DFT results

Compound	Space group	System	Functional	Remark	Result	measured
MoPd<sub>2</sub>	I4/mmm	indium substitutional on palladium, substituted fraction x = 1/18	vdW-DF3-opt1	-	DOS within ~0.4 eV of E<sub>F</sub> 0.767 states/eV per atom	-
TaCu<sub>2</sub>Al	P4mm	cadmium substitutional on aluminum, substituted fraction x = 1/8	r2SCAN+D3(BJ)	-	substitution energy E<sub>sub</sub> 1.47 eV	-
Rh2PdSn	I4/mmm	neutral Rh vacancy, 32-atom cell	DFT (r2SCAN)	-	DOS within ~0.4 eV of E<sub>F</sub> 1.004 states/eV per atom	-
Y6Si2SbTe3	P-1	-	MVS	-	DOS within ~0.4 eV of E<sub>F</sub> 0.220 states/eV per atom	-
Cs2RuCl2Br4	I4/mmm	neutral Ru vacancy, 36-atom cell, from the pure elements	DFT (PBEsol)	-	E<sub>form</sub> 4.12 eV	-
ScAlN2	Pmc21	-	RS-DDH	-	calculated maximum bandgap in the neighbourhood of the Fermi energy 2.988 eV; calculated electronic gap between occupied and empty levels 2.988 eV	-
Ti<sub>2</sub>Rh<sub>2</sub>ZnCu	C2/m	-	DFT (r2SCAN)	-	V/N 14.6 Å^3/atom	-
Sc2BiTe	R-3m	neutral Bi vacancy, 28-atom cell	SCAN	-	DOS within ~0.4 eV of E<sub>F</sub> 0.626 states/eV per atom	-
Na (sodium)	Im-3m	neutral vacancy, pure-element reservoirs, 32-atom supercell	MACE-MPA-0 (machine-learned potential)	-	E<sub>form</sub> 0.32 eV	Na (bcc, Im-3m): vacancy formation energy = 0.39 eV
CsCdInP2	C2/m	Se substituting for P (3-fold site), 1 in 12	DFT (r2SCAN)	doubtful	substitution energy E<sub>sub</sub> -0.73 eV	-
BaBr2F8	I-4	neutral F vacancy (site 3 of 4), 44-atom cell	r2SCAN+rVV10	-	total spin moment m<sub>s</sub> of the cell 1 μB; maximum atom-resolved spin moment 0.324 μB	-
LiSc2NbN4	Fmm2	-	RS-DDH	-	calculated maximum bandgap in the neighbourhood of the Fermi energy 1.472 eV; calculated electronic gap between occupied and empty levels 1.472 eV	-
LiYI<sub>4</sub>	P2/m	2D sheet, thickness of 2 layers	DFT-LDA	-	cleavage energy E<sub>cl</sub> 0.12 J/m²	-
YPt<sub>2</sub>B<sub>2</sub>C (yttrium platinum borocarbide)	I4/mmm	-	hybrid DFT (HSE06)	-	DOS within ~0.4 eV of E<sub>F</sub> 0.251 states/eV per atom	-
Ta<sub>3</sub>Pd	Pm-3n	-	EAM (force field)	-	Voigt-Reuss-Hill Poisson ratio ν<sub>VRH</sub> 0.376; polycrystalline longitudinal sound velocity 4.064 km/s; polycrystalline shear wave velocity 1.813 km/s; Debye temperature (elastic) 230.9 K	-
Al2Ga2Se3S2	Cm	-	MS0	doubtful: it includes the strain energy of another functional's geometry	formation energy -0.63 eV atom⁻¹	-
Ta<sub>3</sub>Al<sub>2</sub>C	P4<sub>1</sub>32	scandium substitutional on tantalum, substituted fraction x = 1/12	MS-B86bl	-	substitution energy E<sub>sub</sub> 0.16 eV	-
beta-magnesium silicide	-	-	vdW-DF	-	polycrystalline longitudinal sound velocity 7.692 km/s; polycrystalline shear wave velocity 4.874 km/s; Debye temperature (elastic) 568.2 K	Debye temperature = 450 K
beta-indium monoselenide	-	cadmium substitutional on indium, substituted fraction x = 1/16	HSE06+D3(BJ)	-	calculated maximum bandgap in the neighbourhood of the Fermi energy 0.820 eV; calculated electronic gap between occupied and empty levels 0.000 eV	InSe (P63/mmc): band gap = 1.34 eV (as the energy of the lowest free exciton, at 17 K, by optical absorption, on a single crystal)
Rb<sub>2</sub>NiSb<sub>2</sub>	-	thin film exposing the (100) face, thickness ≈ 7 Å, indices referred to the ordered cell, Bi substituted for the outermost Sb	DFT (PBEsol)	-	calculated smallest direct gap 0.323 eV	-
ScW<sub>5</sub>	C2/m	-	DFT (PBEsol)	-	formation energy 0.10 eV atom⁻¹	-
LaIrSbO<sub>6</sub>	P312	-	DFT (PBEsol)	-	DOS within ~0.2 eV of E<sub>F</sub> 0.542 states/eV per atom; spin polarization P close to the Fermi level -77.74 %; G<sub>VRH</sub> 50.15 GPa; Hill-averaged Young's modulus 134.8 GPa; elastic modulus C<sub>11</sub> 243.8 GPa; elastic modulus C<sub>12</sub> 139.7 GPa	-
tetradymite (Bi<sub>2</sub>Te<sub>2</sub>S)	-	antimony substitutional on bismuth, substituted fraction x = 1/14	DFT (r2SCAN)	doubtful: it includes the strain energy of another functional's geometry	substitution energy E<sub>sub</sub> 0.37 eV	-
SnPtSSe<sub>3</sub>	Cm	2D sheet, number of layers: 1	r2SCAN+D3(BJ)	-	cleavage energy E<sub>cl</sub> 0.34 J/m²	-